DFT (PBE) gives tetragonal ordered Hf0.5Zr0.5C (space group #129) a D(E) averaged from about 0.2 eV below to about 0.2 eV above E_F of 0.143 states/eV per atom. PBE+D3(BJ) predicts that orthorhombic GaAlSe3 (gallium aluminum selenide) (space group #31) has an orientationally averaged effective hole mass (harmonic average) of 0.915 mₑ. PET-OMat-S (machine-learned potential) predicts that monoclinic ordered Sc0.5In0.25Ga0.25N (space group #10) has an average volume per atom of 11.5 Å^3/atom. DFT (PBE) predicts that trigonal Cu2MgSiS4 (space group #164) has a formation energy from the elements of -0.37 eV atom⁻¹. optB88-vdW predicts that cubic Li-Mg-Pt-Sn compound LiMgPtSn (space group #216) has an average volume per atom of 17.3 Å^3/atom. When it is measured, the volume is 16.36 Å³/atom (diffraction). HSE06@PBE gives monoclinic ZnSnF6 (zinc tin fluoride) (space group #6) (-1% (100) biaxial strain) a calculated direct band gap of 4.114 eV. DFT (PBE) gives trigonal ordered In0.25Ga0.75P (space group #156) a density of 4.184 g/cm³, an average nearest-neighbor distance of 2.408 Å, a lattice parameter a of 3.960 Å, a length of lattice vector c of 13.09 Å and a ⟨d⟩ from the P site to its 4 NNs of 2.436 Å. DFT (r2SCAN) gives zinc-blende InP (space group F-43m) (+2.4% biaxial strain in the (001) plane) a CBM effective mass of 0.07 mₑ. Experimentally, unstrained InP (zincblende, F-43m) has an electron mass of 0.075 m_e (298 K). DFT (PBE) gives wurtzite Si0.5Ge0.5 a formation energy from the elements of 0.04 eV atom⁻¹. r²SCAN+D3(BJ)-ATM gives Mo3SnS8 (space group Imm2) a D(E) averaged from about 0.4 eV below to about 0.4 eV above E_F of 0.192 states/eV per atom. DFT-LDA predicts that rhombohedral GaB4N4P (space group #160) has a formation energy from the elements of -0.93 eV atom⁻¹. DFT-LDA gives hexagonal CrVS4 (chromium vanadium sulfide) (space group #187) (-1.5% (0001) biaxial strain) a net magnetization of 0.00 Bohr magnetons per atom. MACE-MPA-0 (machine-learned potential) gives monoclinic WMo2GeSi5 (space group #8) (under uniaxial strain of -2.4% in the [010] direction) a strain-induced change in total energy of 12.98 meV/atom and a uniaxial tensile stress (negative in compression) of -12.67 GPa. r²SCAN+rVV10 predicts that Ta2O5 (space group P21/m) (remark: doubtful: it relaxed to a cell whose proportions differ from the given one's by over 8%) has an average volume per atom of 11.5 Å^3/atom. As measured, Ta2O5 (Pmmm) has a volume of 12.73 Å³/atom (diffraction). PBE+D3(BJ) predicts that monoclinic HfPtS4 (hafnium platinum sulfide) (space group #10) has a density of 7.035 g/cm³, an average nearest-neighbor distance of 2.441 Å, a lattice parameter a of 5.633 Å, a b of 3.589 Å, a length of lattice vector c of 5.862 Å and a lattice angle β of the conventional cell of 92.30 deg. AM05 predicts that Be2Zn2STe3 (space group Cm) (+3% biaxial strain in the (001) plane) has a strain-induced change in total energy of 12.13 meV/atom and an average of the two in-plane principal stresses (tension taken as positive) of 2.742 GPa.